{"compound": "ordered WSe₀.₂₅Te₁.₇₅", "space_group": "Cm", "system": "neutral interstitial O, 24-atom cell", "method": "HSE06", "remark": "doubtful: the step to a band edge, which was taken from another method's bands, may not hold here", "calculated largest E_g near the Fermi energy [eV]": 1.260, "calculated energy of the lowest unoccupied state relative to the highest occupied state [eV]": 1.260}
{"compound": "GeSb2Se4", "space_group": "R3m", "method": "HSE06", "remark": "doubtful: the step to a band edge, which was taken from another method's bands, may not hold here", "calculated largest E_g near the Fermi energy [eV]": 0.409, "calculated energy of the lowest unoccupied state relative to the highest occupied state [eV]": 0.409}
{"compound": "gamma-ZnCl₂", "method": "HSE06@PBE", "calculated largest E_g near the Fermi energy [eV]": 5.243, "calculated energy of the lowest unoccupied state relative to the highest occupied state [eV]": 5.243}
{"compound": "TiSiO₄", "space_group": "F-43m", "method": "HSE06", "calculated largest E_g near the Fermi energy [eV]": 5.906, "calculated energy of the lowest unoccupied state relative to the highest occupied state [eV]": 5.906}
{"compound": "SiC₃", "space_group": "R3m", "system": "under -0.75% of biaxial strain in the (0001) plane ({111} on the underlying cubic axes)", "method": "HSE06@PBE", "calculated largest E_g near the Fermi energy [eV]": 2.287, "calculated energy of the lowest unoccupied state relative to the highest occupied state [eV]": 2.287}
{"compound": "magnesium oxide (MgO)", "space_group": "F-43m", "method": "SCAN", "calculated largest E_g near the Fermi energy [eV]": 4.092, "calculated energy of the lowest unoccupied state relative to the highest occupied state [eV]": 4.092, "experiment": "MgO (Fm-3m): band gap 7.8 eV"}
{"compound": "α-quartz GeO₂", "space_group": "P3₁21", "method": "optB88-vdW", "calculated largest E_g near the Fermi energy [eV]": 3.090, "calculated energy of the lowest unoccupied state relative to the highest occupied state [eV]": 3.090, "experiment": "band gap 6.6 eV (hexagonal, quartz type)"}
{"compound": "ordered W₀.₅Mo₀.₅S₁.₅Te₀.₅", "space_group": "P3m1", "method": "LDA", "calculated largest E_g near the Fermi energy [eV]": 0.413, "calculated energy of the lowest unoccupied state relative to the highest occupied state [eV]": 0.413}